DFT results

Q: What does DFT (r2SCAN) give for In3PbBi (I4mm)?
A: The net magnetic moment μ is 0.00 μ_B/atom.

Task: estimate the a calculation of effective masses (r2SCAN on HSE06's structure, without spin-orbit coupling) result for orthorhombic thallium copper zirconium selenide TlCuZrSe3 (Cmcm, orthorhombic).
Answer: depth of the highest opposite-spin valence state below the valence band maximum 0.00 eV and larger of mean me* and mean mh* at the r²SCAN level 0.68 m_e

Q: What does r2SCAN+rVV10 give for orthorhombic molybdenum iridium boride Mo2IrB2 (Immm, orthorhombic)?
A: The net magnetic moment μ is 0.00 μ_B/atom.

Q: What does DFT (r2SCAN) give for Na2SO4 (Cmcm)?
A: The net magnetic moment μ is 0.00 μ_B/atom.

Q: What does DFT (r2SCAN) give for orthorhombic lithium lanthanum germanide LiLaGe2 (Pnma, orthorhombic)?
A: The vF (rms) is 3.68 10⁵ m/s and the plasma energy ratio max(ħω_p)/min(ħω_p) is 1.71.

Task: estimate the DFT (r2SCAN) result for trigonal barium magnesium nitride BaMg2N2 (P-3m1, trigonal).
Answer: heat of formation -0.75 eV per atom

Task: estimate the DFT (r2SCAN) result for CaCo2PtO6 (Cmcm).
Answer: computed Eg 1.86 eV

Task: estimate the DFT (r2SCAN) result for KSnCl3 (R3c).
Answer: cell volume per atom 33.5 Å³ per atom

Q: What does DFT (r2SCAN) give for hexagonal cerium cobalt silicide CeCoSi (P-62m, hexagonal)?
A: The lowest principal value of ρe-ph at room temperature from the r2SCAN functional is 48.87 μΩ-cm, the r2SCAN electrical resistivity anisotropy ratio (max/min) is 3.53, the Ziman resistivity ρe-ph at T = 77 K (r²SCAN) is 19.18 μΩ-cm, the phonon-limited temperature coefficient of resistivity α (300 K) is 0.35 % per K, the Drude mean free time of electrons at room temperature from the r2SCAN functional is 14.1 fs and the unscreened plasma frequency ωp from the r²SCAN functional is 1.93 eV.

Q: What does r2SCAN+rVV10 give for tetragonal LaSbSe (I4/mmm, tetragonal)?
A: The heat of formation is -1.76 eV per atom.

Task: estimate the DFT (r2SCAN) result for hexagonal cesium potassium hafnium chloride CsKHfCl6 (P6_3mc, hexagonal).
Answer: net magnetic moment μ 0.00 μ_B/atom

Task: estimate the DFT (r2SCAN) result for monoclinic barium gold iodide BaAuI3 (Cm, monoclinic).
Answer: net magnetic moment μ 0.00 μ_B/atom

Task: estimate the r2SCAN, averaged at 300 K result for trigonal lithium bismuth telluride LiBiTe2 (P-3m1, trigonal).
Answer: avg. mh* 0.47 m_e

In experiments on ZnGa2Se4 (I-4), the density is 5.21 g/cm³ (defect chalcopyrite, structure assignment uncertain).
Q: What does DFT (r2SCAN) give for defect chalcopyrite ZnGa2Se4?
A: The density ρ is 5.10 g/cm³, the energy above the lowest-energy combination of other phases is -26 meV atom⁻¹ and the cohesion energy is 3.24 eV per atom.

Experiment gives NaBeAs (P63/mmc) a volume of 18.85 Å³/atom (diffraction).
Task: estimate the r2SCAN+rVV10 result for hexagonal sodium beryllium arsenide NaBeAs (P6_3/mmc, hexagonal).
Answer: cell volume per atom 18.4 Å³ per atom

Task: estimate the r2SCAN+rVV10 result for orthorhombic barium magnesium hydride BaMgH4 (Cmcm, orthorhombic).
Answer: lowest Γ-point optical vibrational wavenumber 76 cm⁻¹, maximum phonon frequency ω_max at Γ (with NAC) 1497 cm⁻¹ and mean wavenumber of the polar vibrational modes 125 cm⁻¹